Computed values

We ran HSE06 hybrid DFT on PdPtS2Se2 (P21, monoclinic) and found that its calculated band gap is 1.00 eV.
We ran HSEsol on W2SeTe3 (P-3m1) (P-3m1 order with 5% unlike pairs) and found that its calculated band gap is 0.70 eV.
We ran r2SCAN+rVV10 on CuGe2O5Sn (P3m1, trigonal) and found that its calculated band gap is 0.00 eV.
We ran HSE06@PBE on Cl3I3InSb (P3, trigonal) and found that its calculated band gap is 2.78 eV.
We ran GGA-PBEsol on ordered CuIn0.5Ga0.5Se2 (I-4, tetragonal) (under biaxial strain of -1.5% in the (100) plane) and found that its calculated band gap is 0.00 eV.
When ordered CdS0.375Te0.625 (P3m1, trigonal) is calculated with PBE0@PBE, the calculated band gap is 1.47 eV.
We ran MS2 on NaBiTe2 (P3m1) and found that its calculated band gap is 1.00 eV.
We ran GGA-PBE on ordered WGe0.5Si0.5O4 (Cmmm, orthorhombic) (fixed Hf2GeSiO8 cell) and found that its calculated band gap is 0.00 eV.
When KSnSb (P63mc) is calculated with r2SCAN meta-GGA, the calculated band gap is 0.53 eV. Experimentally, KSnSb (P63mc) has a band gap of 0.54 eV (powder, diffuse reflectance).
When CsLaTe2 (R-3m, rhombohedral) is calculated with HSE06@PBE, the calculated band gap is 2.13 eV.
When K2Sb2ZrS6 (P-3) is calculated with HSEsol, the calculated band gap is 2.21 eV.
When SrAl2SnO6 (R32) (at 7.5 GPa) is calculated with PBE0@PBE, the calculated band gap is 2.98 eV.